Q: What does PET-OMat-S (machine-learned potential) give for AlY$_2$N$_3$ (P$\bar{3}$m1) (pressurized to 8 GPa)?
A: The atomic volume is 12.1 Å3/atom.

Q: What does GGA-PBE give for monoclinic hafnium(IV) oxide?
A: The energy difference ΔE with respect to the fluorite structure is -90.31 meV per atom.

Task: estimate the MACE-MPA-0 (machine-learned potential) result for Zn$_3$BeO$_4$ (Cm).
Answer: formation energy per atom -1.81 eV/atom

Task: estimate the MACE-MPA-0 (machine-learned potential) result for indium monoantimonide (-2% axial strain in the [110] direction).
Answer: atomic volume 35.8 Å3/atom
In the lab, unstrained InSb (F-43m) shows a volume of 33.85 Å³/atom (diffraction).

Q: What does optB88-vdW give for ZnPdPtCo (Pmm2)?
A: The magnetic moment is 0.57 μ_B/atom.

Task: estimate the PET-MAD-S 1.6 (machine-learned potential) result for TiCs$_3$F$_7$ (P4/mbm) (ε$_{biax}$ = +2.4% in the (001) plane, all other strains zero).
Answer: energy difference ΔE with respect to the unstrained lattice 3.661 meV per atom and half-trace of the in-plane stress tensor (compression negative) 1.129 GPa

Task: estimate the GGA-PBEsol result for Nb3VSe6 (P6322) (+0.75% uniaxial strain along [1-100]).
Answer: lattice parameter a 5.993 Å, cell length c 12.54 Å, mass density 6.869 g/cm³, average nearest-neighbor distance ⟨d$_{NN}$⟩ 2.526 Å, shortest bond length from Se to its first coordination sphere 2.501 Å and maximum distance from Se to its first-shell neighbors 2.611 Å

Task: estimate the PET-OMat-S+D3(BJ) (machine-learned potential) result for CuLuAsI (P3m1).
Answer: atomic volume 26.2 Å3/atom